First-principles data

We ran PBE on TaVN₂ [P6̄, #174] and found that its unit-cell parameter a is 5.093 Å, its lattice parameter c is 5.595 Å, its ρ is 10.30 g/cm³ and its mean NN distance is 2.047 Å.

When YSc₂GaN₄ [P4/mmm, #123] is calculated with PBE, the unit-cell parameter a is 3.292 Å, the lattice parameter c is 8.957 Å, the ρ is 5.210 g/cm³, the mean NN distance is 2.144 Å, the shortest Sc nearest-neighbour distance is 2.086 Å and the maximum first-shell Sc–neighbour separation r_max is 2.393 Å.

When Mg₈S₇Se [P3m1, #156] (ε_[11̄00] = -1%, uniaxial) is calculated with PBE, the unit-cell parameter a is 4.031 Å, the lattice parameter c is 26.45 Å, the ρ is 2.205 g/cm³, the mean NN distance is 2.470 Å, the shortest Mg nearest-neighbour distance is 2.460 Å and the maximum first-shell Mg–neighbour separation r_max is 2.593 Å.

We ran PBEsol on Nb₄C₃Hf [P6₃/mmc, #194] (biaxially strained by +1.5% in the (0001) plane) and found that its unit-cell parameter a is 3.170 Å, its lattice parameter c is 25.13 Å, its ρ is 8.904 g/cm³, its mean NN distance is 2.315 Å, its shortest Nb nearest-neighbour distance is 2.170 Å and its maximum first-shell Nb–neighbour separation r_max is 2.248 Å.

We ran PBEsol on full-Heusler VMn₂Si and found that its unit-cell parameter a is 5.601 Å, its ρ is 7.140 g/cm³ and its mean NN distance is 2.425 Å.

We ran PBEsol on Hf₂CN [P4/mmm, #123] (biaxially strained by -2.4% in the (001) plane) and found that its unit-cell parameter a is 3.140 Å, its lattice parameter c is 4.588 Å, its ρ is 14.06 g/cm³, its mean NN distance is 2.220 Å, its shortest N nearest-neighbour distance is 2.220 Å and its maximum first-shell N–neighbour separation r_max is 2.294 Å.

When TiMo4Cr3N8 [P3m1] (-3% biaxial strain in the (0001) plane) is calculated with r²SCAN, the unit-cell parameter a is 2.723 Å, the lattice parameter c is 22.13 Å, the ρ is 8.179 g/cm³, the mean NN distance is 2.069 Å, the shortest Ti nearest-neighbour distance is 2.111 Å and the maximum first-shell Ti–neighbour separation r_max is 2.120 Å.

We ran PBE on TaNbC₂ [P6̄m2, #187] (25% unlike-species pairs, P6̄m2 ordering) and found that its unit-cell parameter a is 3.053 Å, its lattice parameter c is 5.747 Å, its ρ is 10.66 g/cm³ and its mean NN distance is 2.273 Å.

We ran r²SCAN on Pt₂Ru₂GeSi₃ [Pm, #6] (biaxially strained by +3% in the (001) plane) and found that its unit-cell parameter a is 5.839 Å, its b is 3.296 Å, its lattice parameter c is 6.234 Å, its ρ is 10.37 g/cm³, its mean NN distance is 2.441 Å and its shortest Si nearest-neighbour distance is 2.421 Å.

We ran PBEsol on Ca4NSbBr2 [I-4m2] (at 3 GPa) and found that its unit-cell parameter a is 5.693 Å, its lattice parameter c is 11.98 Å, its ρ is 3.898 g/cm³, its mean NN distance is 2.648 Å, its shortest Br nearest-neighbour distance is 2.847 Å and its maximum first-shell Br–neighbour separation r_max is 3.036 Å.

We ran PBEsol on Sr₂TiSnO₆ [Pmm2, #25] (5 GPa) and found that its unit-cell parameter a is 3.946 Å, its b is 7.855 Å, its lattice parameter c is 3.959 Å, its ρ is 5.925 g/cm³, its mean NN distance is 2.083 Å and its shortest Sn nearest-neighbour distance is 1.973 Å.

We ran r²SCAN on Ta₄WTi₂C₇ [Cm, #8] (biaxially strained by -0.8% in the (001) plane) and found that its unit-cell parameter a is 13.53 Å, its b is 3.097 Å, its lattice parameter c is 7.669 Å, its ρ is 12.10 g/cm³, its mean NN distance is 2.163 Å and its shortest Ta nearest-neighbour distance is 2.142 Å.

We ran PBE on MgSnZn₂O₄ [P4̄2m, #111] (12 GPa) and found that its unit-cell parameter a is 4.734 Å, its lattice parameter c is 4.558 Å, its ρ is 5.490 g/cm³, its mean NN distance is 1.992 Å, its shortest O nearest-neighbour distance is 1.953 Å and its maximum first-shell O–neighbour separation r_max is 2.198 Å.

We ran PBEsol on Nb₃MoCrN₅ [P3m1, #156] (9 GPa) and found that its unit-cell parameter a is 2.857 Å, its lattice parameter c is 13.79 Å, its ρ is 8.461 g/cm³, its mean NN distance is 2.137 Å, its shortest Cr nearest-neighbour distance is 2.066 Å and its maximum first-shell Cr–neighbour separation r_max is 2.068 Å.

We ran PBE+D3(BJ) on W₄Se₅Te₃ [P3m1, #156] (biaxially strained by -0.75% in the (0001) plane) and found that its unit-cell parameter a is 3.335 Å, its lattice parameter c is 26.38 Å, its ρ is 9.888 g/cm³, its mean NN distance is 2.583 Å, its shortest Se nearest-neighbour distance is 2.538 Å and its maximum first-shell Se–neighbour separation r_max is 2.547 Å.

When Zr₃HfO₈ [P4̄m2, #115] is calculated with PBEsol, the unit-cell parameter a is 3.578 Å, the lattice parameter c is 10.33 Å, the ρ is 7.285 g/cm³, the mean NN distance is 2.072 Å, the shortest O nearest-neighbour distance is 2.064 Å and the maximum first-shell O–neighbour separation r_max is 2.075 Å.

We ran PBE on Ni4B3 [C2/c] (-2% biaxial strain in the (100) plane) and found that its unit-cell parameter a is 6.486 Å, its b is 4.798 Å, its lattice parameter c is 7.690 Å, its ρ is 7.600 g/cm³, its mean NN distance is 1.966 Å and its shortest B nearest-neighbour distance is 1.865 Å. Experimentally, Ni4B3 (C2/c) has a = 6.428, b = 4.88, c = 7.819 Å (crystal structure refinement, on the paper's own axes). Experimentally, unstrained Ni4B3 (monoclinic, C2/c) has a density of 7.43 g/cm³ (theoretical density from lattice).

When GaAlO3 [R-3] (+1.5% biaxial strain in the (0001) plane) is calculated with PBE, the unit-cell parameter a is 5.006 Å, the lattice parameter c is 13.29 Å, the ρ is 4.997 g/cm³, the mean NN distance is 1.917 Å, the shortest O nearest-neighbour distance is 1.908 Å and the maximum first-shell O–neighbour separation r_max is 2.146 Å.

When ScInN2 [P-3m1] (+1.2% uniaxial strain along [0001]) is calculated with PBE, the unit-cell parameter a is 3.261 Å, the lattice parameter c is 16.12 Å, the ρ is 6.302 g/cm³, the mean NN distance is 2.303 Å, the shortest N nearest-neighbour distance is 2.265 Å and the maximum first-shell N–neighbour separation r_max is 2.347 Å.

When Al2PSb [R3m] is calculated with r²SCAN, the unit-cell parameter a is 4.113 Å, the lattice parameter c is 20.27 Å, the ρ is 3.467 g/cm³, the mean NN distance is 2.453 Å, the shortest Sb nearest-neighbour distance is 2.591 Å and the maximum first-shell Sb–neighbour separation r_max is 2.659 Å.

We ran r²SCAN on delafossite CuInO2 [R-3m] and found that its unit-cell parameter a is 3.312 Å, its lattice parameter c is 17.38 Å, its ρ is 6.348 g/cm³ and its mean NN distance is 1.924 Å. In the lab, it shows a = 3.292, c = 17.388 Å (diffraction).

We ran PBEsol on MgCd₂ZnO₄ [P3m1, #156] (biaxially strained by -3% in the (0001) plane) and found that its unit-cell parameter a is 3.294 Å, its lattice parameter c is 11.53 Å, its ρ is 5.801 g/cm³, its mean NN distance is 2.030 Å, its shortest O nearest-neighbour distance is 1.930 Å and its maximum first-shell O–neighbour separation r_max is 2.186 Å.

When 1T-TiSe₂ (biaxially strained by +0.75% in the (0001) plane) is calculated with PBE+D3(BJ), the unit-cell parameter a is 3.508 Å, the lattice parameter c is 5.835 Å, the ρ is 5.497 g/cm³, the mean NN distance is 2.546 Å, the shortest Ti nearest-neighbour distance is 2.546 Å and the maximum first-shell Ti–neighbour separation r_max is 2.546 Å. Experiment gives unstrained TiSe2 (P-3m1) a = 3.533 Å. Experiment gives unstrained TiSe2 (hexagonal, P-3m1) a density of 5.26 g/cm³.

We ran rev-vdW-DF2 on WMo3Te8 [P-6m2] (-1.2% biaxial strain in the (0001) plane) and found that its unit-cell parameter a is 3.492 Å, its lattice parameter c is 28.32 Å, its ρ is 8.286 g/cm³, its mean NN distance is 2.725 Å, its shortest W nearest-neighbour distance is 2.730 Å and its maximum first-shell W–neighbour separation r_max is 2.730 Å.

We ran LDA on NbW₂Mo₃ [C2/m, #12] (biaxially strained by -0.8% in the (001) plane) and found that its unit-cell parameter a is 9.861 Å, its b is 3.112 Å, its lattice parameter c is 6.309 Å, its ρ is 13.52 g/cm³, its mean NN distance is 2.694 Å and its shortest Mo nearest-neighbour distance is 2.681 Å.

We ran PBE on In3GaSbAs3 [R3m] (+1% biaxial strain in the (0001) plane) and found that its unit-cell parameter a is 4.429 Å, its lattice parameter c is 42.65 Å, its ρ is 5.231 g/cm³, its mean NN distance is 2.640 Å, its shortest As nearest-neighbour distance is 2.494 Å and its maximum first-shell As–neighbour separation r_max is 2.701 Å.

We ran LDA on CeYCo₄Si₄ [C2/m, #12] (biaxially strained by +1% in the (001) plane) and found that its unit-cell parameter a is 10.46 Å, its b is 3.876 Å, its lattice parameter c is 7.614 Å, its ρ is 6.687 g/cm³, its mean NN distance is 2.385 Å and its shortest Si nearest-neighbour distance is 2.228 Å.

When Zr3Pt [P63/mmc] is calculated with PBEsol, the unit-cell parameter a is 5.993 Å, the lattice parameter c is 5.035 Å, the ρ is 9.941 g/cm³ and the mean NN distance is 2.905 Å.

When L11 NiCu [R-3m] is calculated with PBEsol, the unit-cell parameter a is 2.472 Å, the lattice parameter c is 12.20 Å, the ρ is 9.437 g/cm³, the mean NN distance is 2.472 Å and the shortest interatomic distance involving Ni is 2.472 Å.

When hexagonal La2O2S [P-3m1] (-1.2% biaxial strain in the (11-20) plane) is calculated with PBEsol, the unit-cell parameter a is 3.990 Å, the lattice parameter c is 6.790 Å, the ρ is 5.995 g/cm³, the mean NN distance is 2.499 Å, the shortest S nearest-neighbour distance is 2.971 Å and the maximum first-shell S–neighbour separation r_max is 3.002 Å. In the lab, unstrained La2O2S (Ce2O2S type, P-3m1) shows a = 4.04, c = 6.89 Å. In the lab, unstrained La2O2S (P-3m1) shows a density of 5.77 g/cm³.

When Sn₃GeO₈ [Pmm2, #25] is calculated with PBE, the unit-cell parameter a is 6.717 Å, the b is 6.733 Å, the lattice parameter c is 6.325 Å, the ρ is 6.465 g/cm³ and the mean NN distance is 2.004 Å.

When Eu₂NdMn₆Si₆ [I4/mmm, #139] is calculated with PBE+U, the unit-cell parameter a is 3.979 Å and the lattice parameter c is 31.94 Å.